First-principles data

crystal, symmetry, case, theory, remark, result, measured
ReRu3, P63/mmc, -, WC, doubtful, density of states within about 0.2 eV of the Fermi level 0.681 states/eV per atom, -
Hf2MnTe4, C2/m, -, GGA-PBEsol, -, net magnetic moment 0.5 μB/atom, -
AgGa4Ni, P4/mmm, "[001] axis strained by -3%, remaining dimensions unchanged", r²SCAN, doubtful, energy relative to the unstrained cell 5.971 meV/atom, -
CGaHfNb, P-6m2, -, PBEsol+DMFT, -, largest lasting moment of a d shell in the paramagnet 0.016 μB; largest instantaneous moment of a d shell 1.695 μB; mass enhancement of the quasiparticles 1.040, -
BiLi9Sb2, Immm, -, HSE, doubtful, mean electron effective mass 0.34 m_e, -
YSO, Pnma, -, MACE-MPA-0 (machine-learned potential), -, volume 15 Å³/atom, Y2SiO5 (C2/c): volume 13.83 Å³/atom (diffraction)
AuCu3La4Rh2, Cm, "(001)-plane biaxial strain: +2%, cell clamped out of plane", GGA-PBEsol, -, calculated band gap 0.0 eV, -
Au6Cu2In, Immm, -, r²SCAN, -, formation energy -0.1 eV/atom, -
Co2FeNi, I-4m2, -, LDA, -, net magnetic moment 1.5 μB/atom, -
IrCr2BiO8, Cmmm, -, r²SCAN, doubtful, net magnetic moment 0.3 μB/atom, -
CSi7, P-4m2, [110] axis strained uniaxially by +3%, r²SCAN, -, volume 18 Å³/atom, -
BaBi2HfO6, R3, -, GGA-PBEsol, -, mean electron effective mass 0.85 m_e, -
Nb5Ti2, C2/m, -, r²SCAN, -, mean distance from the Nb site to its first shell of neighbours 3.011 Å, -
Ga2S2Se3, Cm, -, GGA-PBEsol, -, shear modulus (Hill average) 24.23 GPa; Young's modulus (Hill average) 55.36 GPa; Poisson's ratio (Hill average) 0.142; longitudinal speed of sound in a polycrystal 3.543 km/s; transverse speed of sound in a polycrystal 2.288 km/s, -
C4H12F4O2Se2Sn2, P-1, -, r²SCAN+D3(BJ), -, lattice constant a 5.689 Å; lattice constant b 7.560 Å; lattice constant c 7.849 Å; density 3.058 g/cm³; mean distance to the nearest neighbour 1.408 Å; shortest distance from F to its first shell of neighbours 2.038 Å, -
AlNV2, P63/mmc, -, GGA-PBEsol, -, elastic constant C33 358.0 GPa; elastic constant C44 152.8 GPa; Poisson's ratio (Hill average) 0.209; longitudinal speed of sound in a polycrystal 8.492 km/s; transverse speed of sound in a polycrystal 5.150 km/s; elastic Debye temperature 752.7 K, -